Computed values

RbBa3Sr4Ir4Ta4O24 [No. 215] was studied in DFT-r2SCAN (remark: the magnetic order is undecided), where its largest local moment equals 0.11 μB, its μ_0M_s equals 0.02 T, its modulus of the electron spin polarization P(E_F) equals 52 % and its E(lowest non-FM order) − E(FM) equals 2 meV per magnetic atom.
Within DFT-HSE06, Ba2WRe2O12 [C2/c] is found to have a calculated E_gap of 4.89 eV.
Within DFT-r2SCAN, rock-salt yttrium monotelluride [No. 225] is found to have a mean atomic volume of 29.3 A^3/atom. Experiment gives it a volume of 28.57 Å³/atom (diffraction).
NaInH4 [No. 63] was studied in DFT-r2SCAN, where its mean atomic volume equals 14.9 A^3/atom.
BiHf5Si5BO24(130) [No. 44] was studied in r2SCAN+rVV10, where its surface energy equals 1.46 J/m².
Within DFT-r2SCAN, PbZrO4(111) [No. 13] is found to have a surface energy of 1.06 J/m².
Within DFT-r2SCAN, the (11-1) surface of monoclinic ZrO2 [P21/c] is found to have a surface energy of 1.16 J/m². Experimentally, ZrO2 (monoclinic, P21/c) has a mean surface energy of 2.9 J/m² (surface enthalpy, hydrated surface, averaged over facets, calorimetry on nanoparticles).
Within DFT-r2SCAN, Th2Rh2Pt4Ga [C2/m] is found to have a net magnetic moment μ of 0.00 Bohr magnetons per atom.
Within DFT-r2SCAN, YZrBe2Si2 [No. 164] is found to have a net magnetic moment μ of 0.00 Bohr magnetons per atom.
Fe13Al [No. 123] was studied in DFT-r2SCAN, where its compression modulus equals 168 GPa.
Ca2ZnHfO5 [No. 62] was studied in DFT-r2SCAN, where its compression modulus equals 128 GPa.
Li2CaMg4Al2N6 [P-1] was studied in DFT-HSE06, where its calculated E_gap equals 3.50 eV.
Within DFT-r2SCAN, Ni2FeO4 [No. 227] is found to have a formation energy per atom of -1.36 eV atom⁻¹.
Within DFT-r2SCAN, Mg6CdMnGa8Al8O32 [No. 1] is found to have a D_calc of 4.81 g cm⁻³, an energy above the convex hull of competing phases of 21 meV atom⁻¹ and a cohesive energy of the solid of 5.51 eV atom⁻¹.
InTh5Te4 [P2/m] was studied in r2SCAN+rVV10, where its formation energy per atom equals -1.07 eV atom⁻¹.
Within DFT-r2SCAN, Cu6Mg4TaAsO12 [No. 12] is found to have a net magnetic moment μ of 0.00 Bohr magnetons per atom.
Within DFT-r2SCAN, Co8Si15As [No. 216] (NSP calculation) is found to have a D_calc of 5.30 g cm⁻³, a cohesive energy of the solid of 4.98 eV atom⁻¹ and a D(E_F) of 0.314 per eV per atom.
In2CrTe4 [C2] was studied in DFT-r2SCAN, where its shear modulus equals 12 GPa and its Young's modulus equals 30 GPa.
Al2SbP [I-42d] was studied in DFT-r2SCAN, where its formation energy per atom equals -0.47 eV atom⁻¹.
Ta2FeRu3Al2 [No. 115] was studied in DFT-HSE06, where its calculated minimum direct band gap equals 0.77 eV and its calculated band-gap energy (incl. SOC) equals 0.73 eV.
Within DFT-r2SCAN, LiSrNi [No. 189] is found to have a net magnetic moment μ of 0.00 Bohr magnetons per atom.
MgZnO2 [I41/amd] was studied in the RPA on the rivals' mixture (on r2SCAN's orbitals), where its ΔE_RPA relative to the competing phase mixture equals 54 meV atom⁻¹.
AgTeS [P213] was studied in r2SCAN+rVV10, where its compression modulus equals 58 GPa.
Within DFT-r2SCAN, InAl2BO6(010) [No. 62] is found to have a VBM depth below vacuum of 7.18 eV.
AgAuScInO4 [No. 11] was studied in DFT-HSE06, where its mean atomic volume equals 14.3 A^3/atom.
Within r2SCAN+rVV10, CaBiGe(OH)Se3 [No. 12] is found to have a mean atomic volume of 21.6 A^3/atom.
Within DFT-r2SCAN, Ni6RuPt5 [No. 47] is found to have a net magnetic moment μ of 0.78 Bohr magnetons per atom.
Hg3Te2S [No. 115] was studied in r2SCAN+rVV10 (remark: with most of the surface rearranged), where its average surface energy of the equilibrium crystal shape equals 0.25 J/m², its Wulff area ratio A_{hkl}/A_total for the dominant form equals 41 %, its ECS flatness equals 1, its elongation ratio of the Wulff shape equals 1, its Wulff crystal sphericity equals 0.91 and its formation energy E_f of 5 nm NPs equals -0.092 eV atom⁻¹.
ScIn2GaO6(10-14) [No. 146] was studied in DFT-r2SCAN, where its surface energy equals 1.51 J/m².
TiPt2Cd [No. 139] was studied in DFT-r2SCAN, where its shear modulus equals 70 GPa and its Young's modulus equals 188 GPa.
Cu3Sc2AlO6 [C2/m] was studied in the study of doping limits (r2SCAN, against HSE06's band edges), where its p-type doping limit above the VBM equals -0.80 eV and its n-type doping limit below the CBM equals 2.18 eV.
BaRuO3 (barium ruthenate) [No. 187] was studied in DFT-r2SCAN (remark: the magnetic order is undecided), where its net magnetic moment μ equals 0.00 Bohr magnetons per atom. In experiments on BaRuO3 (3C cubic perovskite, Pm-3m), the saturation moment per atom is 0.16 μB.